DFT results

formula	space group	system	theory	result	experiment
hcp Sn	-	-	rev-vdW-DF2	density 7.217 g/cm³; mean distance to the nearest neighbour 3.344 Å; lattice constant a 3.344 Å; lattice constant c 5.642 Å; shortest distance from Sn to another atom 3.344 Å	Sn (white tin, I41/amd): density = 7.29 g/cm³ (288 K)
Ni2 P2 Y1	I4/mmm, No. 139	-	DFT (PBEsol)	density 6.528 g/cm³; mean distance to the nearest neighbour 2.387 Å; lattice constant a 3.830 Å; lattice constant c 9.304 Å; mean distance from the P site to its 5 nearest neighbours 2.258 Å	a = 3.859, c = 9.332 Å (powder)
K1 Li1 Nb1 S6 Ta1	R3, No. 146	-	DFT (PBEsol)	density 4.104 g/cm³; mean distance to the nearest neighbour 2.419 Å; lattice constant a 6.602 Å; lattice constant c 16.47 Å; mean distance from the S site to its first shell of neighbours 2.495 Å	-
Mo1 S2	R-3m, No. 166	-	PBE+D3(BJ)	density 5.258 g/cm³; mean distance to the nearest neighbour 2.417 Å; lattice constant a 3.132 Å; lattice constant c 17.86 Å; shortest distance from Mo to another atom 2.417 Å	Mo1 S2 (molybdenite, P63/mmc): density = 5 g/cm³
Al1 As1 In4 P4	Cm, No. 8	-	DFT (PBE)	density 4.415 g/cm³; mean distance to the nearest neighbour 2.511 Å; lattice constant a 21.72 Å; lattice constant b 4.173 Å; lattice constant c 5.906 Å; β of the conventional cell 105.7 °	-
Cl2 I1 Li1	R-3m, No. 166	-	DFT (LDA)	density 2.956 g/cm³; mean distance to the nearest neighbour 2.315 Å; lattice constant a 6.466 Å; lattice constant c 9.529 Å; mean distance from the Li site to its 8 nearest neighbours 3.447 Å	-
Cd1 O2 Sn1	Pm, No. 6	16 GPa	r2SCAN+D3(BJ)	density 8.428 g/cm³; mean distance to the nearest neighbour 2.114 Å; mean distance from the Cd site to its 4 nearest neighbours 2.316 Å	-
Si4 Ta1 Ti1 W2	Pmm2, No. 25	-	DFT (LDA)	density 10.10 g/cm³; mean distance to the nearest neighbour 2.546 Å; lattice constant a 2.961 Å; lattice constant b 7.695 Å; lattice constant c 5.112 Å; mean distance from the Ta site to its 12 nearest neighbours 2.789 Å	-
rhombohedral RbGeI3	-	-	DFT (r2SCAN)	density 4.132 g/cm³; mean distance to the nearest neighbour 3.011 Å; lattice constant a 8.337 Å; lattice constant c 10.79 Å; mean distance from the Rb site to its 3 nearest neighbours 4.035 Å	-
InGaSe2Te	Cm	-	rev-vdW-DF2	density 5.986 g/cm³; mean distance to the nearest neighbour 2.662 Å; lattice constant a 19.39 Å; lattice constant b 3.869 Å; lattice constant c 7.036 Å; β of the conventional cell 98.73 °	-
L21 MnNi2Ge	-	-1.5% uniaxial strain parallel to [001]	DFT (PBEsol)	density 8.717 g/cm³; mean distance to the nearest neighbour 2.475 Å; shortest distance from Ge to its first shell of neighbours 2.475 Å; longest distance from Ge to its first shell of neighbours 2.475 Å; mean transverse strain 0.755 %	-
N1 Zr1	P-6m2, No. 187	-	DFT (PBE)	density 7.019 g/cm³; mean distance to the nearest neighbour 2.327 Å; lattice constant a 3.138 Å; lattice constant c 2.920 Å; mean distance from the Zr site to its 6 nearest neighbours 2.327 Å	N1 Zr1 (cubic, Fm-3m): density = 7.32 g/cm³ (293 K)
Al2B3N4Sb	Cm	-	DFT (PBEsol)	density 4.319 g/cm³; mean distance to the nearest neighbour 1.675 Å; lattice constant a 8.808 Å; lattice constant b 2.841 Å; lattice constant c 8.520 Å; β of the conventional cell 107.6 °	-
ordered Ta0.5Nb0.5C	R-3m, No. 166	-	DFT (PBEsol)	density 11.25 g/cm³; mean distance to the nearest neighbour 2.219 Å; lattice constant a 3.143 Å; lattice constant c 15.41 Å; mean distance from the Nb site to its 6 nearest neighbours 2.232 Å	-
Hf2 O6 Pb1 Sr1	Fm-3m, No. 225	-	DFT (PBEsol)	density 8.997 g/cm³; mean distance to the nearest neighbour 2.221 Å; lattice constant a 8.204 Å; mean distance from the Pb site to its 12 nearest neighbours 2.900 Å	-
antiperovskite Ca3SnO	-	-	DFT (PBEsol)	density 3.877 g/cm³; mean distance to the nearest neighbour 2.588 Å; lattice constant a 4.780 Å; mean distance from the Ca site to its 2 nearest neighbours 2.390 Å	a = 4.83 Å (cubic antiperovskite)
Li2AgSbBr6	Fm-3m	-	DFT (r2SCAN)	density 3.542 g/cm³; mean distance to the nearest neighbour 2.991 Å; lattice constant a 11.07 Å; mean distance from the Li site to its 12 nearest neighbours 3.913 Å	-
TiVMoSi6	P2	-	DFT (PBE)	density 4.967 g/cm³; mean distance to the nearest neighbour 2.515 Å; lattice constant a 4.650 Å; lattice constant b 6.449 Å; lattice constant c 4.667 Å; β of the conventional cell 119.8 °	-
C15 ScAl2	-	-	DFT (r2SCAN)	density 3.045 g/cm³; mean distance to the nearest neighbour 2.825 Å; lattice constant a 7.557 Å; mean distance from the Sc site to its 16 nearest neighbours 3.168 Å	density = 3.017 g/cm³ (X-ray density), a = 7.58 Å (powder XRD)
cubic perovskite CsCaBr3	Pm-3m	-	DFT (PBE)	density 3.564 g/cm³; mean distance to the nearest neighbour 3.125 Å; lattice constant a 5.772 Å; mean distance from the Ca site to its 6 nearest neighbours 2.886 Å	a = 5.69 Å; CsCaBr3 (Pm-3m): density = 3.72 g/cm³ (Eu2+-doped)
Al2SiO5	Cmcm	-	DFT (r2SCAN)	density 3.657 g/cm³; mean distance to the nearest neighbour 1.774 Å; lattice constant a 3.528 Å; lattice constant b 9.180 Å; lattice constant c 9.086 Å; shortest distance from Al to another atom 1.807 Å	Al2SiO5 (andalusite, Pnnm): density = 3.15 g/cm³ (printed as specific gravity)
CuAu-ordered GaAlAs2	P-4m2	-	DFT (PBE)	density 4.330 g/cm³; mean distance to the nearest neighbour 2.483 Å; lattice constant a 4.061 Å; lattice constant c 5.733 Å; mean distance from the As site to its 4 nearest neighbours 2.486 Å	-
Mo1 S4 Sn1	P-6m2, No. 187	-	r2SCAN+D3(BJ)	density 4.737 g/cm³; mean distance to the nearest neighbour 2.496 Å; lattice constant a 3.375 Å; lattice constant c 12.19 Å; mean distance from the Sn site to its 6 nearest neighbours 2.538 Å	-
Ba2 Hf1 O6 Ti1	Fm-3m, No. 225	-	DFT (PBEsol)	density 7.372 g/cm³; mean distance to the nearest neighbour 2.173 Å; lattice constant a 8.133 Å; mean distance from the Hf site to its 6 nearest neighbours 2.081 Å	-
γ-ZrH	-	-	DFT (PBEsol)	density 6.026 g/cm³; mean distance to the nearest neighbour 2.025 Å; lattice constant a 3.194 Å; lattice constant c 4.984 Å; mean distance from the Zr site to its 4 nearest neighbours 2.025 Å	a = 3.243, c = 4.948 Å (diffraction)
Al2 Rh1 Ti1	Pmc2_1, No. 26	-	DFT (PBEsol)	density 5.837 g/cm³; mean distance to the nearest neighbour 2.620 Å; lattice constant a 4.336 Å; lattice constant b 5.367 Å; lattice constant c 5.006 Å; mean distance from the Rh site to its 12 nearest neighbours 2.768 Å	-
Ge2 La1 Ru2	I4/mmm, No. 139	-	DFT (PBEsol)	density 8.813 g/cm³; mean distance to the nearest neighbour 2.603 Å; lattice constant a 4.270 Å; lattice constant c 10.05 Å; mean distance from the La site to its 18 nearest neighbours 3.344 Å	a = 4.314, c = 10.129 Å (polycrystal, X-ray diffraction)
Ga1 Sb1 Se2 Te1	R3m, No. 160	-	PBE+D3(BJ)	density 6.256 g/cm³; mean distance to the nearest neighbour 2.736 Å; lattice constant a 3.977 Å; lattice constant c 27.73 Å; mean distance from the Ga site to its 6 nearest neighbours 2.766 Å	-
Fe2 Lu1 O4	R-3m, No. 166	alternating spin-up and spin-down (10-10) planes	DFT (PBEsol)	density 7.067 g/cm³; mean distance to the nearest neighbour 1.978 Å	-
half-Heusler ScNiBi	F-43m	-	DFT (PBEsol)	density 8.855 g/cm³; mean distance to the nearest neighbour 2.670 Å; lattice constant a 6.167 Å; mean distance from the Bi site to its 4 nearest neighbours 2.670 Å	a = 6.19 Å (half-Heusler (MgAgAs type), single crystal, X-ray diffraction)
Al3 B1 N4	P-43m, No. 215	-	DFT (PBE)	density 3.269 g/cm³; mean distance to the nearest neighbour 1.746 Å; lattice constant a 4.218 Å; mean distance from the B site to its 4 nearest neighbours 1.661 Å	-
HfAuSiP	P4/nmm	-	DFT (PBEsol)	density 10.94 g/cm³; mean distance to the nearest neighbour 2.647 Å; lattice constant a 3.682 Å; lattice constant c 9.735 Å; mean distance from the Au site to its 8 nearest neighbours 2.692 Å	-